formula; symmetry; case; method; result; observed
rhombohedral arsenic telluride; -; -4.5% uniaxial strain along [0001]; r2SCAN+D3(BJ); "unit cell dimension a 4.086 Å; c lattice constant 28.35 Å; crystal density 6.473 g/cm³; ⟨dNN⟩ 2.859 Å; minimum distance from As to its nearest neighbors 2.832 Å; largest As–ligand distance in the first coordination shell 2.968 Å"; "unstrained As2Te3 (C2/m): density = 6 g/cm³ (300 K); unstrained As2Te3 (R-3m): a = 4.047, c = 29.492 Å (300 K, powder diffraction)"
silicon disulfide (SiS₂); I4/mcm; -; PET-OMat-S (machine-learned potential); formation energy from the elements 0.26 eV per atom; SiS2 (Ibam): formation enthalpy = -250.6 kJ/mol (298 K)